{"formula": "Cu2GeS3", "sg": "Imm2", "case": "As-on-S substitution (As_S) (next to 3 Cu and 1 Ge), 1 in 15", "xc": "DFT-HSE06", "density of states within about 0.4 eV of the Fermi level [states/eV per atom]": 0.105}
{"formula": "CaLaRh4In2", "sg": "P-6m2", "case": "(11-20) surface, 4.5 Å film", "xc": "DFT-PBEsol", "density of states within about 0.2 eV of the Fermi level [states/eV per atom]": 0.907}
{"formula": "LaPdSb2", "sg": "P4/nmm", "case": "(1 0 0) surface, 9.0 Å film", "xc": "DFT-HSE06", "density of states within about 0.2 eV of the Fermi level [states/eV per atom]": 0.543}
{"formula": "Ti2Co3Ni", "sg": "R-3m", "case": "Mn substituting for Ti, 1 in 8", "xc": "DFT-PBEsol", "density of states within about 0.4 eV of the Fermi level [states/eV per atom]": 1.318, "spin polarisation near the Fermi level [%]": -21.15, "net spin moment of the cell [μB]": 10.15, "largest spin moment on one atom [μB]": 3.217}
{"formula": "Zr4InC2S", "sg": "P-6m2", "case": "neutral C vacancy (V_C), 32-atom cell, from the pure elements", "xc": "r²SCAN+SOC", "remark": "doubtful: it includes the strain energy of another functional's geometry", "formation energy [eV]": 3.55}
{"formula": "ScCu2Si", "sg": "Cmcm", "case": "(0 0 1) surface, 6.3 Å film", "xc": "HISS", "remark": "doubtful: it includes the strain energy of another functional's geometry", "surface energy [J/m²]": 1.61}
{"formula": "CuGaOS", "sg": "P21/c", "case": "(110) surface, 8.9 Å film", "xc": "WC", "theoretical band gap [eV]": 1.03}
{"formula": "Au6Ag5Ge", "sg": "Immm", "case": "(0 0 1) surface, 12.2 Å film", "xc": "DFT-PBEsol", "remark": "doubtful: the k-mesh, or the interpolation on it, may be too coarse", "density of states within about 0.2 eV of the Fermi level [states/eV per atom]": 0.250}
{"formula": "VHf2TaC4", "sg": "R-3m", "case": "(11-20) surface, 4.7 Å film", "xc": "HLE17", "density of states within about 0.2 eV of the Fermi level [states/eV per atom]": 0.475}
{"formula": "AuSnAs", "sg": "P3m1", "case": "(11-20) surface, 3.9 Å film", "xc": "DFT-r2SCAN", "density of states within about 0.2 eV of the Fermi level [states/eV per atom]": 0.625}
{"formula": "YSc2S3", "sg": "P-3m1", "case": "(10-10) surface, 9.6 Å film", "xc": "DFT-r2SCAN", "work function [eV]": 3.67}
{"formula": "LaMn4Al8", "sg": "C2/m", "case": "Ge-on-Al substitution (Ge_Al) (10-fold site), 1 in 16", "xc": "DFT-HSE06", "remark": "not the ground state", "density of states within about 0.4 eV of the Fermi level [states/eV per atom]": 0.341, "spin polarisation near the Fermi level [%]": -31.98, "net spin moment of the cell [μB]": 28.58, "largest spin moment on one atom [μB]": 3.954}
{"formula": "Ta7Ir", "sg": "Pm-3", "case": "neutral Ta vacancy (V_Ta) (14-fold site), 32-atom cell", "xc": "r²SCAN+SOC", "density of states within about 0.4 eV of the Fermi level [states/eV per atom]": 0.826}
{"formula": "Ge2Si3", "sg": "I-4m2", "case": "As-on-Si substitution (As_Si) (site 2 of 3), 1 in 18", "xc": "r²SCAN+rVV10", "remark": "doubtful: it includes the strain energy of another functional's geometry", "substitution energy [eV]": 0.63}
{"formula": "Mo3CoNi2Si3", "sg": "Imm2", "case": "(0 1 0) surface, 8.1 Å film", "xc": "DFT-PBEsol", "surface energy [J/m²]": 2.00}
{"formula": "CrN2", "sg": "P-6m2", "case": "(11-20) surface, 5.4 Å film", "xc": "MACE-MPA-0+D3(BJ) (machine-learned potential)", "surface energy [J/m²]": 2.73}
{"formula": "Ta4V3Rh", "sg": "P4/mmm", "case": "Mo-on-Ta substitution (Mo_Ta), 1 in 16", "xc": "HISS", "density of states within about 0.4 eV of the Fermi level [states/eV per atom]": 0.756}
{"formula": "Ca2ScAg3", "sg": "P4/mmm", "xc": "DFT-HSE06", "elastic constant C33 [GPa]": 72.39, "elastic constant C44 [GPa]": 14.46, "Poisson's ratio (Hill average)": 0.335}
{"formula": "Ti3Hf2C2N3", "sg": "R-3m", "xc": "DFT-r2SCAN", "lattice constant a [Å]": 3.117, "lattice constant c [Å]": 38.01}
{"formula": "CdAs2", "sg": "I4_122", "case": "Bi-on-Cd substitution (Bi_Cd), 1 in 8", "xc": "r²SCAN+rVV10", "substitution energy [eV]": 1.59}
{"formula": "CaZnP", "sg": "C2/m", "case": "(110) surface, 3.7 Å film", "xc": "HSE06+BSE", "binding energy of the lowest direct exciton [eV]": 0.891, "energy of the lowest bright exciton [eV]": 0.614}
{"formula": "Nb4AlC2", "sg": "Cmcm", "case": "Sn-on-Al substitution (Sn_Al), 1 in 4", "xc": "DFT-HSE06", "substitution energy [eV]": 1.02}
{"formula": "Cs2UO4", "sg": "I4/mmm", "xc": "DFT-PBEsol", "volume [Å³ per atom]": 20.2}
{"formula": "Mg4Zn4S3O2SeTe2", "sg": "Pmm2", "xc": "DFT-HSE06", "remark": "doubtful: it includes the strain energy of another functional's geometry", "formation energy [eV per atom]": -1.15}
{"formula": "Sc3In2GaN6", "sg": "Pm", "case": "Cd-on-Sc substitution (Cd_Sc) (site 3 of 3), 1 in 12", "xc": "DFT-HSE06", "theoretical widest gap near the Fermi level [eV]": 1.699, "theoretical gap between filled and empty levels [eV]": 0.000, "net spin moment of the cell [μB]": 1, "largest spin moment on one atom [μB]": 0.179}
{"formula": "C40 CrSi2", "sg": "P6_222", "case": "Re-on-Si substitution (Re_Si), 1 in 18", "xc": "DFT-r2SCAN", "lattice constant a [Å]": 4.413, "lattice constant c [Å]": 6.328, "mean distance from the doped site to its 10 nearest neighbours [Å]": 2.553, "change in volume per atom [%]": 2.267}
{"formula": "TaPt", "sg": "P4/nmm", "case": "(110) surface, 9.4 Å film", "xc": "EAM (force field)", "surface energy [J/m²]": 1.98}
{"formula": "Sc3BiTe2", "sg": "I4/mmm", "xc": "DFT-PBEsol", "bulk modulus [GPa]": 68}
{"formula": "Hf2PtAl2", "sg": "P4/mbm", "case": "Zn-on-Al substitution (Zn_Al), 1 in 16", "xc": "optB88-vdW", "remark": "doubtful: it includes the strain energy of another functional's geometry", "substitution energy [eV]": 0.74}
{"formula": "In5NP3As", "sg": "Cm", "xc": "DFT-PBEsol", "remark": "without LO-TO splitting", "highest zone-center phonon frequency [cm⁻¹]": 492}
{"formula": "wurtz-stannite MgCu2SiS4", "case": "Cl-on-S substitution (Cl_S) (site 2 of 3), 1 in 16", "xc": "DFT-HSE06", "theoretical widest gap near the Fermi level [eV]": 1.563, "theoretical gap between filled and empty levels [eV]": 1.563, "net spin moment of the cell [μB]": 1, "largest spin moment on one atom [μB]": 0.280, "lab value": "undoped MgCu2SiS4 (Pmn21): band gap 3.2 eV (powder, UV/Vis/NIR diffuse reflectance)"}
{"formula": "RbZnP", "sg": "P6_3/mmc", "xc": "r²SCAN+D4", "hole mass (harmonic mean over directions) [m_e]": 0.218}